Simulation summary

Crystal & Symmetry & Theory & Volume [Å³/atom] & lab value \\
\hline
MgNi$_{2}$Si$_{2}$ & I4/mmm & r²SCAN & 13.8 & - \\
Ca$_{7}$N$_{2}$Tl$_{3}$ & Cmmm & r²SCAN & 24.5 & volume = 24.67 Å³/atom (diffraction) \\
Ag$_{2}$PbS$_{3}$ & Cmc2$_{1}$ & r²SCAN & 25.5 & - \\
CuTe$_{2}$Y & P3m1 & r²SCAN & 28.2 & - \\